When Ge₃SiAs₄Se₄ (Pnn2) is calculated with DFT (r2SCAN), the electronic permittivity is 8.45.
We ran G0W0 with spin-orbit coupling on chalcopyrite LiInS2 (I-42d) and found that its computed band gap is 3.84 eV. Measurements on LiInS2 (orthorhombic wurtzite-type (beta-NaFeO2 type), Pna21) find a band gap of 3.57 eV (single crystal, 300 K, optical absorption edge).
We ran DFT (r2SCAN) on Cs₄K₂Pd₃C₆ (P31m) and found that its density is 3.99 g/cm³, its energy above competing phases is 16 meV/atom and its cohesive energy is 4.20 eV/atom.
When RbInI₂ (P4/mmm) is calculated with r²SCAN+rVV10 with independent particles and r²SCAN+rVV10's gap, where absorption reaches 1 per μm (remark: by direct transitions alone, 0.73 eV above the indirect gap), the photon energy at which absorption reaches 1 per μm is 3.02 eV.
We ran r²SCAN+rVV10 on NaBiZn₂Te₄ (P3̄m1) (remark: without LO-TO splitting) and found that its top optical phonon is 199 cm⁻¹.
We ran r²SCAN+rVV10 on Hg₂BrF (I4mm) and found that its net moment is 0.00 μB per atom.
We ran DFT (r2SCAN) on Mn₂FeNi (P4mm) and found that its root-mean-square Fermi velocity is 3.46 10⁵ m/s.
We ran DFT (r2SCAN) on Sr₃PbO₄ (Fmm2) and found that its density-of-states mass of the electrons is 1.41 mₑ, its electron mass in the lightest direction is 0.804 mₑ, its electron mass in the heaviest direction is 1.593 mₑ, its electrons' distance to the next band at their edge is 0.22 eV, its density-of-states mass of the holes is 0.913 mₑ and its hole mass in the lightest direction is 0.322 mₑ.
We ran r²SCAN+rVV10 on 2H-niobium ditelluride and found that its volume is 27.4 Å³ per atom. Measurements on NbTe2 (C2/m) find a volume of 26.20 Å³/atom (diffraction).
When ScOsP (Pnma) is calculated with r²SCAN, for the best-conducting or the mean polarisation (remark: above a zero of ε1 at 0.28 eV that is too damped to count), the energy of the lowest plasmon for the best-conducting or the mean polarisation is 21.28 eV.
When Cr₄Se₃S₃ (R3) is calculated with hybrid DFT (HSE06), the computed least direct gap is 1.12 eV.
We ran DFT (r2SCAN) on dithallium tritelluride (Pnma) and found that its electronic permittivity is 19.44, its lowest optical vibration at Γ is 13 cm⁻¹ and its highest vibration at Γ, with the longitudinal shift is 149 cm⁻¹.